Simulation summary

At the r²SCAN level, hexagonal SrZnGa (space group No. 187) shows a volume of 24.9 Å³/atom. At the HSE level, tetragonal CsPb₂Cl₅ shows a calculated band gap of 4.79 eV. Experiment gives it an optical gap of 4.27 eV (from a direct Tauc plot, at an unstated temperature, by optical absorption, on a thin single-crystal plate). According to r2SCAN+rVV10, hexagonal Rb₃Re₃AuAs₃ (space group No. 176) has a volume of 28.1 Å³/atom. According to GGA-PBE, triclinic Si₃B₃O₉(BO₃) (space group No. 1) has a calculated least direct gap of 6.34 eV. At the r2SCAN+rVV10 level, monoclinic NiTa₃Te₄ (space group No. 12) shows an energy of formation of -0.33 eV/atom. At the r²SCAN level, hexagonal Ca₂Rh₃Al (space group No. 194) (NSP calculation) shows an energy of formation of -0.63 eV/atom. According to HSE, orthorhombic AgTaS₃ (space group No. 63) has a calculated band gap of 0.45 eV. At the HSE level, AgMnF3 (space group I4/mcm) shows a largest atomic moment of 4.23 μB, a magnetisation of 0.00 T and a lead of parallel spins over the best other order of -28 meV per magnetic atom. At the r2SCAN+rVV10 level, rhombohedral LaOI (space group No. 166) shows a net moment of 0.00 μB/atom. According to r2SCAN+rVV10, MgMn4Te5 (space group C2221) has a net moment of 0.00 μB/atom. According to LDA, cubic TmPd₂Sb (space group No. 225) (compare: mixture) (remark: 4f levels left out) has a calculated band gap in LDA of 0.00 eV. At the r²SCAN level, tetragonal LaOsBH (space group No. 129) shows a volume of 16.0 Å³/atom. At the HSE06+D3 level, rhombohedral BaPb₂I₆ (space group No. 166) shows a volume of 42.9 Å³/atom. According to r²SCAN, tetragonal BaCuN (space group No. 139) has a volume of 20.5 Å³/atom. Measurements on BaCuN (C2/c) find a volume of 20.67 Å³/atom (diffraction). At the GGA-PBE level, HfNiSi (space group Pnma) shows a volume of 14.7 Å³/atom. At the r²SCAN level, hexagonal Nb₂OsAl₃ (space group No. 194) shows a density of 8.16 g/cm³, an energy above competing phases of -15 meV/atom, a cohesive energy of 5.80 eV/atom and a states at Fermi level of 0.56 per eV per atom. According to r²SCAN, NiWO4 (space group P2/c) has a density of 8.00 g/cm³ and an energy above competing phases of -60 meV/atom. According to HSE, Na2SiO3 (space group C2/m) has a calculated band gap of 6.58 eV. At the r2SCAN+rVV10 level, TiBr2F (space group P42/mmc) shows a density of 4.06 g/cm³, an energy above competing phases of -30 meV/atom and a cohesive energy of 4.40 eV/atom. According to r2SCAN+U, tetragonal Sr₂MnTcO₆ (space group No. 139) has a net moment of 0.20 μB/atom. According to r2SCAN+rVV10, tetragonal Ba₄Co₂S₄I₅ (space group No. 87) has a volume of 32.1 Å³/atom. According to r²SCAN, triclinic LiSi₂BO₆ (space group No. 1) has a calculated least direct gap of 6.15 eV. At the GGA-PBE level, orthorhombic Ca₂VN₃ (space group No. 36) shows a density of 3.14 g/cm³ and a cohesive energy of 5.32 eV/atom. At the GGA-PBE level, orthorhombic Li₉Mn₂N₈ (space group No. 25) shows a volume of 10.7 Å³/atom.